[HSE06] rutile stannic oxide [P4_2/mnm, #136], +3.6% biaxial strain in the (110) plane: calculated smallest direct gap = 2.092 eV; vs experiment: unstrained SnO2 (rutile, P42/mnm): band gap 3.5 eV
[HSE06] tetragonal LiYSe2 [I4_1/amd, #141], on the lattice of LiYS2: calculated smallest direct gap = 2.086 eV
[HSE06] tetragonal Ag2HgSiTe4 [I-42m, #121]: calculated smallest direct gap = 0.677 eV
[SCAN0] monoclinic Ag2BiSbSe4 [P2/m, #10]: calculated smallest direct gap = 1.793 eV
[HSE06] orthorhombic LaMoN3 [Pmc2_1, #26], +1.6% uniaxial strain along [010]: calculated smallest direct gap = 2.335 eV
[r²SCAN] trigonal LaPtBiO6 [P312, #149]: calculated smallest direct gap = 2.068 eV
[PBE0] rhombohedral Cd4ZnS2Te3 [R3m, #160]: calculated smallest direct gap = 1.606 eV
[r²SCAN] tetragonal Zn2PBr [I-42d, #122], -1% uniaxial strain along [001]: calculated smallest direct gap = 2.383 eV
[B3LYP] monoclinic lithium platinate (Li2PtO3) [C2/m, #12]: calculated smallest direct gap = 4.104 eV; vs experiment: band gap 2.3 eV (UV-visible reflectance)
[MN15-L] trigonal CaMg2P2 [P-3m1, #164], -3.6% uniaxial strain along [0001]: calculated smallest direct gap = 2.809 eV
[DD-r2SCANH] tetragonal Cs2Ca2AsP [P4mm, #99]: calculated smallest direct gap = 2.955 eV
[LDA] rhombohedral Sc2InAlN4 [R-3m, #166], -0.75% biaxial strain in the (0001) plane: calculated smallest direct gap = 1.889 eV
[r²SCAN] hexagonal ScGaAlN3 [P6_3mc, #186]: calculated smallest direct gap = 3.454 eV
[r²SCAN] LiYTeSe [R3m]: calculated smallest direct gap = 2.602 eV
[DD-r2SCANH] Cs3Bi2Br9 [P-3m1], +1.5% biaxial strain in the (0001) plane: calculated smallest direct gap = 4.370 eV; vs experiment: unstrained Cs3Bi2Br9 (layered vacancy-ordered triple perovskite, P-3m1): optical gap 2.58 eV (powder, 300 K, diffuse reflectance)
[r2SCAN+D3(BJ)] monoclinic CaZrP2O8 [C2/m, #12], on the lattice of SrZrP2O8: calculated smallest direct gap = 4.367 eV